DFT results

* Sr3CaAl4O10 (space group P1): rigid-ion Morse (force field) K0 113 GPa
* ScGaAlP3 (space group C222): PET-OMAD-S (machine-learned potential) K0 75 GPa
* B1 calcium telluride: GAM K0 33 GPa [lab value: bulk modulus = 41.8 GPa (high-pressure X-ray diffraction)]
* Ti3NiPt3Bi4 (space group Cm): SevenNet-0+D3(BJ) (machine-learned potential) K0 111 GPa
* Ti3Pd3Ge2Si (space group P-62m): DFT-PBEsol K0 173 GPa
* Na3GaH6 (space group Fm-3m): DFT-PBEsol K0 31 GPa
* TiV4Pt5 (space group P4/mmm): DFT-PBEsol K0 260 GPa
* Y8Zn2In (space group C2/m): PET-MAD-S 1.6 (machine-learned potential) K0 48 GPa
* MgSc2Co (space group P4/mmm): DFT-PBEsol K0 65 GPa
* Sn3ZnO4 (space group Amm2): rVV10 K0 32 GPa
* Mg2Cd3Se2Te3 (space group I-4m2): PET-OMat-S+D3(BJ) (machine-learned potential) K0 42 GPa
* Mg2AgPd3Zn2 (space group Fmmm): SG4 K0 122 GPa
* RhPt2Cu8 (space group C2/m): DFT-PBEsol K0 198 GPa
* MoMnAs (space group F-43m): DFT-PBEsol K0 223 GPa
* VCo8 (space group I4/mmm): MACE-MPA-0 (machine-learned potential) K0 214 GPa
* LaZnSi (space group I41md): PET-MAD-S 1.6 (machine-learned potential) K0 60 GPa
* Ag2TlAsS4 (space group I222): PET-MAD-S 1.6 (machine-learned potential) K0 31 GPa
* Au2AgIn (space group I-4m2): PET-OMAD-S (machine-learned potential) K0 113 GPa
* Cd3AlGa2Bi3Te3 (space group Cm): SevenNet-l3i5 (machine-learned potential) K0 35 GPa
* MgZnAl4O8 (space group Amm2): rigid-ion Morse (force field) K0 233 GPa
* Sc2ZrS (space group C2/m): MACE-MPA-0 (machine-learned potential) K0 89 GPa
* La5Pt2 (space group C2/c): PET-OMAD-S (machine-learned potential) K0 53 GPa
* Y2Ni2Al3Ga (space group Cm): DFT-r2SCAN K0 97 GPa
* Mg2Y (space group I41/amd): SevenNet-0 (machine-learned potential) K0 38 GPa